Calculated properties

## Cu [Fm-3m]
GGA-PBE results
second-order elastic constant C44: 78.29 GPa
measured: C44 75.3 GPa (fcc, single crystal, 298 K)

## MnPSe3 [C2/m]
rev-vdW-DF2 results
maximum local spin moment: 4.016 Bohr magnetons
measured: MnPSe3 (R-3): ordered moment 4.74 μB (for Mn, 4.2 K, neutron powder diffraction)

## Mn3Fe3GaBi [P-6m2]
AM05 results
electronic DOS in a window of about ±0.2 eV centered on the Fermi energy: 0.931 states/eV per atom
spin polarization near EF: 11.37 %
maximum local spin moment: 2.190 Bohr magnetons

## AlYO3 [P3m1], +2% biaxial strain in the (0001) plane
GGA-PBEsol results
frequency of the lowest Γ-point optical mode (negative values denote imaginary frequencies): 142.4 cm⁻¹
relative permittivity εr (electronic contribution, averaged over directions): 4.196
measured: unstrained AlYO3 (orthorhombic distorted perovskite (Pbnm), Pnma): electronic permittivity 3.625 (single crystal, along b, 300 K, spectroscopic ellipsometry)

## MnTe [P63/mmc]
GGA-PBEsol results
average electron speed at the Fermi level: 3.301 10⁵ m/s
maximum local spin moment: 3.744 Bohr magnetons
measured: ordered moment 5 μB (NiAs type, for Mn)

## Cd2Zn3S5 [R3m], (11-20) plane strained biaxially by -3%
mBJ results
theoretical E_gap: 3.0 eV

## MoW [Cmmm], in the unit cell of TiW
GGA-PBEsol results
theoretical E_gap: 0.0 eV

## Sn2S3Se [Cm], (100) plane strained biaxially by -1.5%
MACE-MPA-0+D3(BJ) (machine-learned potential) results
atomic volume: 23 Å^3/atom